* Ti<sub>2</sub>As in #62, (001) surface, thickness t = 12.2 Å: HSE calculated energy band gap 0.0 eV
* NbRuCo, (11-20) surface slab, thickness ≈ 8 Å: HSE calculated energy band gap 0.0 eV
* RbNbCl<sub>6</sub> in #166: PET-MAD-S 1.6 (machine-learned potential) shear modulus (VRH average) 5.36 GPa, Hill-averaged Young's modulus 14.08 GPa, elastic stiffness constant C<sub>11</sub> 16.71 GPa, elastic stiffness constant C<sub>12</sub> 10.85 GPa, elastic stiffness constant C<sub>13</sub> 7.06 GPa, elastic stiffness constant C<sub>33</sub> 32.13 GPa
* ZrTaN<sub>3</sub> in #62, (100) surface, thickness t = 5.7 Å: GGA-PBEsol calculated minimum direct band gap 1.292 eV
* strontium zirconium oxide in #15: r²SCAN mean atomic volume 16 Å^3/atom; vs experiment: SrZrO3 (Pnma): volume 13.79 Å³/atom (diffraction)
* Pd<sub>3</sub>Nb<sub>6</sub>S<sub>16</sub>Br<sub>2</sub> in #1, widely separated impurity pair: HISS (remark: doubtful: it includes the strain energy of another functional's geometry) pair binding energy (negative = bound) -0.088 eV
* Ti<sub>2</sub>TaNbN<sub>4</sub> in #139: MACE-MPA-0 (machine-learned potential) mean atomic volume 10 Å^3/atom
* Ti<sub>3</sub>NSe in #63, Br incorporated on the Se sublattice (Br<sub>Se</sub>), substituted fraction x = 1/6: HSE ΔE<sub>sub</sub> 2.4 eV
* BaMgAsF, (100) surface slab, approximately 11 Å thick, indexed in the ordered unit cell, with P on the outermost As sites: r²SCAN CBM depth below vacuum 2.1 eV
* YSc<sub>4</sub>AlN<sub>6</sub> in #25, neutral Y monovacancy (V<sub>Y</sub>), supercell size: 48 atoms, reference: pure elements: HSE (remark: doubtful: it includes the strain energy of another functional's geometry) energy of formation 9.9 eV
* LaAg<sub>2</sub>SnGe in #107, (100) surface, thickness t = 4.4 Å: GGA-PBEsol average DOS within approximately ±0.2 eV of the Fermi level 0.331 states/eV per atom
* Ga<sub>3</sub>Al<sub>4</sub>N<sub>7</sub> in #8: DSH calculated largest spacing between adjacent energy levels near the Fermi level 4.966 eV, calculated E<sub>gap</sub> (HOMO-LUMO) 4.966 eV
* Zr<sub>2</sub>GaSb<sub>3</sub> in #115: HSE average DOS within approximately ±0.4 eV of the Fermi level 0.288 states/eV per atom
* Heusler YCu<sub>2</sub>In, (110) surface, thickness t = 9.2 Å: DFT-LDA (remark: doubtful: the cells may differ in a second way, such as a distortion that only some of them made, so their differences needn't come from the stated change) vacuum work function 3.7 eV
* Pd<sub>8</sub>In<sub>2</sub>Bi in #123: N12 (remark: doubtful: the average over energy may be far from the value at the Fermi level itself, and can even change the other way) average DOS within approximately ±0.4 eV of the Fermi level 0.420 states/eV per atom
* LaAg<sub>4</sub>Zn in #216: r²SCAN unit-cell parameter a 7.885 angstrom